Simulation summary

Formula  Symmetry  Case  Functional  Calculated band gap [eV]  measured
tetragonal indium vanadate  I41/a, no. 88  +4.5% shear strain between [100] and [001]  B1WC  3.03  -
trigonal CeAg2N2  P-3m1, no. 164  +2.4% biaxial strain in the (0001) plane, other dimensions held  r2SCAN-L  0.00  -
orthorhombic carbon dioxide  Pbcn, no. 60  -  HSE06+D3  8.34  -
monoclinic tetrafluoromethane  C2/c, no. 15  -  B3LYP  12.04  -
orthorhombic Co2MnB4  Immm, no. 71  spins up-down-up-down  HSE06 hybrid DFT  0.00  -
trigonal Fe3SrBa2O9  P-3m1, no. 164  +0.75% shear strain between [11-20] and [1-100]  r2SCAN meta-GGA  0.00  -
tetragonal CoTi2  I4/mmm, no. 139  +2.4% uniaxial strain along [110], other dimensions held  PBEsol+DMFT  0.00  unstrained CoTi2 (Fd-3m): band gap = 0 eV (a metal, no gap)
KScIn2Br6  R3  at 1.5 GPa  evGW@r2SCAN  5.45  -
monoclinic BiLaPb2O6  C2/m, no. 12  -  GW (G0W0@r2SCAN)  2.80  -
tetragonal Ga2Ti2Fe  P4/mbm, no. 127  -  GAM  0.00  -
Ir6ZnAl5  Cmmm  -  r2SCAN meta-GGA  0.00  -
triclinic Y2SrBaO5  P-1, no. 2  +1.5% biaxial strain in the (001) plane, other dimensions held  HSE06 hybrid DFT  4.61  -
orthorhombic NiCo3Ca2Si4  C222, no. 21  on the lattice of Yb2Co3NiSi4  r2SCAN meta-GGA  0.00  -
fluorite-type In2Au  -  +1.8% shear strain between [001] and [110]  r2SCAN meta-GGA  0.00  unstrained In2Au (Fm-3m): band gap = 0 eV (a metal, no gap)
Ta8Si  I4/mmm  -  mBEEF  0.00  -
cubic Sn3As4  P-43m, no. 215  -  WC  0.36  -